Simulation summary

scandium arsenide (ScAs) (Pm-3m), at the lattice parameters of ScSb / DFT (PBEsol) (remark: doubtful) / mean carrier speed at the Fermi energy: 2.798 10⁵ m/s
trinickel silicide (Ni3Si) (Fm-3m) / PBEsol+DMFT / largest screened d-shell local moment in the paramagnetic phase: 0.109 μ_B / highest instantaneous on-site magnetic moment of the d electrons: 0.996 μ_B / QP mass enhancement: 1.412
Ba2TlNbO6 (Fm-3m) / DFT (PBEsol) / E_form: -2.44 eV per atom
Al3As2Sb (P31m), at the lattice parameters of Ga3As2Sb / r2SCAN meta-GGA / avg. NN distance rNN: 2.483 Å / mean distance d_avg of the 4 nearest atoms from the Al site: 2.525 Å
Ti2AlRuN4 (P-6m2) / HSE06 hybrid DFT / DOS within ~0.2 eV of EF: 0.288 states/eV per atom
Hf3ZrO8 (I-42m), -1% biaxial strain in the (001) plane / DFT-LDA (remark: doubtful) / hole eff. mass (directional harmonic avg.): 1.192 m₀
BaCu2Se2 (Pnma), +1.2% biaxial strain in the (001) plane / GW (G₀W₀@HSE06) / theoretical direct band gap: 1.609 eV [experiment: unstrained BaCu2Se2 (Pnma): band gap 1.63 eV (diffuse reflectance)]
Sc3Hf2TaIr6 (Cmmm) / DFT (PBEsol) / E_form: -0.88 eV per atom
CsHgZnSe2 (Cmme) / DFT (PBEsol) / minimum optical phonon frequency ω_min at the Γ point (imaginary modes negative): -109.0 cm-1
Nb2TaV2Al (C2/m) / r2SCAN meta-GGA / atomic volume: 16.2 Å3/atom
CsRbPdC2 (P3m1) / r2SCAN meta-GGA / average electron effective mass: 0.54 m₀
HfTi2PdNi3P4 (Pm), -1% biaxial strain in the (001) plane / DFT (PBEsol) / atomic volume: 13.7 Å3/atom
Rh7Sn (Fm-3m) / GFN1-xTB (tight binding) (remark: without LO-TO splitting) / highest optical phonon frequency at Γ: 246 cm-1
bismuth-IV, +4.5% strain along [001], no Poisson relaxation / HSE06 hybrid DFT / theoretical VBM–CBM gap: 0.00 eV [experiment: Bi (phase not stated): band gap 0.8 eV (monolayer, planar honeycomb bonded to SiC(0001), topologically nontrivial gap)]
IrPtPdSi3 (P4mm) / DFT-LDA / atomic volume: 13.6 Å3/atom
elpasolite Cs2KCrF6 / DFT (PBEsol) / atomic volume: 17.9 Å3/atom [experiment: volume 18.25 Å³/atom (diffraction)]
Rh3Au (Pm-3m), at the lattice parameters of Pt3Au / DFT (PBEsol) / avg. NN distance rNN: 2.797 Å / mean distance d_avg of the 12 nearest atoms from the Rh site: 2.797 Å
Pu3Al (P4mm), +2.4% biaxial strain in the (001) plane / r2SCAN meta-GGA / net magnetization: 0.00 μB/atom
C3H5N3O4 (Cc) / r2SCAN+D3(BJ) / atomic volume: 9.1 Å3/atom [experiment: volume 9.47 Å³/atom (173 K, diffraction)]
C12H24MnN6O2S4 (P21/c) / HSE06+D3(BJ) / theoretical VBM–CBM gap: 4.51 eV
Cs2FeBrF6 (I4/mmm), +2.4% uniaxial strain along [110] / HSE06 hybrid DFT / theoretical VBM–CBM gap: 3.23 eV
Sc4TiCd5 (P4/mmm) / DFT (PBEsol) / minimum optical phonon frequency ω_min at the Γ point (imaginary modes negative): 57.48 cm-1
Au5In2 (Cccm) / HSE06 hybrid DFT / DOS within ~0.4 eV of EF: 0.264 states/eV per atom
molybdenum trifluoride (MoF3) (Pm-3m) / r2SCAN meta-GGA / a-axis length: 4.108 Å / ρ: 3.665 g/cm3 / avg. NN distance rNN: 2.054 Å [experiment: a = 3.898 Å (diffraction); MoF3 (R-3c): density 4.64 g/cm³]